Simulation summary

Formula & Space group & System & Method & Remark & Result & measured \\
\hline
orthorhombic In2NP & Pmc21, No. 26 & (110) facet, 16.6 Å thin film & DFT (PBEsol) & - & ionization potential 5.20 eV & - \\
trigonal SnGeO4 & P-3m1, No. 164 & neutral Sn monovacancy, supercell size: 24 atoms, reference: pure elements & SevenNet-0 (machine-learned potential) & doubtful: it includes the strain energy of another functional's geometry & E_f 10.01 eV & - \\
rhombohedral RbYS2 & R-3m, No. 166 & - & DFT (PBE) & - & lattice parameter along the a axis 4.076 Å; lattice constant c 23.02 Å & a = 4.044, c = 22.827 Å (302 K, diffraction) \\
orthorhombic CoCuSi2 & Pmc21, No. 26 & - & MACE-MPA-0 (machine-learned potential) & doubtful: it relaxed to a cell whose proportions differ from the given one's by over 8% & lowest zone-centre optic mode frequency (negative when imaginary) 120.1 1/cm & - \\
orthorhombic HfSnGe2O8 & Cmm2, No. 35 & - & HSE06@PBE & - & computed largest gap near EF 3.665 eV; computed gap between the highest occupied and lowest unoccupied levels 3.665 eV & - \\
BaCaAl2Ga6 & C222 & - & MACE-MPA-0 (machine-learned potential) & - & GH 21.74 GPa; VRH-averaged elastic modulus E 55.88 GPa; highest Γ-point phonon frequency of the simulation cell 233.4 1/cm; formation energy referenced to the Cmmm phases of BaCaAl8 and BaCaGa8 -14.64 meV per atom & - \\
trigonal AlGaI6O18 & P3, No. 143 & - & DFT (PBEsol) & - & low-frequency dielectric constant 10.0 & - \\
hexagonal TiCoGe & P-62m, No. 189 & - & LDA (VWN) & - & mean density of states in a window of roughly ±0.4 eV centred on EF 0.848 states/eV per atom; largest local spin magnetic moment μ_spin 0.000 μ_B & - \\
rhombohedral ScZnInO4 & R3m, No. 160 & - & DFT (PBE) & without LO-TO splitting & highest phonon wavenumber at q = 0 (without LO–TO splitting) 596 1/cm & - \\
orthorhombic Ta3CN2 & Amm2, No. 38 & (010) facet, 18.5 Å thin film & DFT (PBE) & - & mean density of states in a window of roughly ±0.2 eV centred on EF 0.345 states/eV per atom & - \\
h-TiAl2 & - & (010) facet, 18.1 Å thin film & DFT-LDA & doubtful: it includes the strain energy of another functional's geometry & surface energy γ 1.92 J m-2 & - \\
rhombohedral IrRu & R-3m, No. 166 & - & WC & - & mean density of states in a window of roughly ±0.4 eV centred on EF 0.916 states/eV per atom & - \\
trigonal NiCuAl & P3m1, No. 156 & neutral Ni antisite on the Al site, supercell size: 27 atoms & r2SCAN meta-GGA & - & mean radial shift ⟨Δr⟩ of the defect's first neighbours (negative if inward) -0.026 Å; largest displacement of a host atom 0.072 Å & - \\
trigonal Cu2InScO4 & P-3m1, No. 164 & (11-20) facet, 8.1 Å thin film & SevenNet-l3i5 (machine-learned potential) & - & surface energy γ 0.85 J m-2 & - \\
Pt3Se4S2 & - & sheet & PW91 & doubtful: it includes the strain energy of another functional's geometry & ΔHf -0.38 eV per atom & - \\
rock-salt scandium nitride & - & (001) facet, 6.7 Å thin film & DFT (PBEsol) & - & ionization potential 3.54 eV & - \\
bcc molybdenum & - & (110) facet, 11.2 Å thin film & WC & - & computed VBM–CBM gap 0.00 eV & bulk Mo (Im-3m): band gap = 0 eV (a metal, no gap) \\
vanadium(III) oxychloride & - & two-dimensional crystal & SevenNet-0 (machine-learned potential) & - & mean 2D Young's modulus 59.67 N/m & - \\
CrNbSe3S & - & two-dimensional crystal & MACE-MPA-0 (machine-learned potential) & doubtful: the cell and its end members may not have kept one structure & mixing enthalpy ΔH_mix with respect to CrNbSe4 and CrNbS4 in the same 2D structure -22.43 meV per atom & - \\
trigonal CaAgGaSb2 & P3m1, No. 156 & In dopant on a Ca site, 1 of 6 replaced & DFT (PBEsol) & - & mean density of states in a window of roughly ±0.4 eV centred on EF 0.299 states/eV per atom & - \\
cubic AuSn2 & Fm-3m, No. 225 & - & DFT (PBEsol) & - & mean density of states in a window of roughly ±0.4 eV centred on EF 0.491 states/eV per atom & - \\
rutile vanadium dioxide & - & (100) facet, 13.7 Å thin film & HSE03 & - & computed VBM–CBM gap 0.00 eV & bulk VO2 (P21/c): band gap = 0.6 eV (298 K) \\
awaruite (Ni3Fe) & - & (111) facet, 10.2 Å thin film & WC & - & net magnetic moment μ 1.22 μB per atom & - \\
hexagonal Hf6CoBi2 & P-62m, No. 189 & - & MACE-MPA-0 (machine-learned potential) & - & mean atomic volume 21.3 A^3/atom & - \\
tetragonal HfZrC2 & P4/mmm, No. 123 & P dopant on a C site (next to 2 Hf and 4 Zr), 1 of 16 replaced & WC & - & mean density of states in a window of roughly ±0.4 eV centred on EF 0.167 states/eV per atom & - \\
trigonal HfPtSe4 & P-3m1, No. 164 & - & DFT (PBE) & doubtful: the average over energy may be far from the value at the Fermi level itself, and can even change the other way & mean density of states in a window of roughly ±0.4 eV centred on EF 0.129 states/eV per atom & - \\
fluorite-type cobalt disilicide & Fm-3m, No. 225 & Ni dopant on a Co site, 1 of 8 replaced & r2SCAN meta-GGA & - & lattice parameter along the a axis 5.318 Å; average distance from the dopant site to its 8 nearest neighbors 2.327 Å; per-atom volume change ΔV/V0 0.272 % & - \\
tetragonal RuNiSi4 & P4/mmm, No. 123 & neutral Si antisite on the Ni site, supercell size: 24 atoms, reference: pure elements & DFT (PBE) & - & E_f 1.79 eV & - \\
tetragonal Pb3Si2C & I-4m2, No. 119 & neutral Si monovacancy, supercell size: 30 atoms, reference: pure elements & r2SCAN meta-GGA & - & E_f -0.59 eV & - \\
cubic tin disulfide & Fd-3m, No. 227 & (001) facet, 7.8 Å thin film & HSE06@PBE & - & computed VBM–CBM gap 1.93 eV & bulk SnS2 (CdI2 type, P-3m1): band gap = 2.21 eV (indirect, optical absorption) \\
rhombohedral NiAgAl2 & R-3m, No. 166 & (11-20) facet, 5.6 Å thin film & r2SCAN+rVV10 & - & mean density of states in a window of roughly ±0.2 eV centred on EF 0.528 states/eV per atom & - \\
delafossite silver indium oxide & - & (11-20) facet, 8.2 Å thin film & optB88-vdW & - & computed min. direct gap 0.522 eV & bulk AgInO2 (3-layer polytype, R-3m): smallest direct gap = 3.0 eV (powder, diffuse reflectance) \\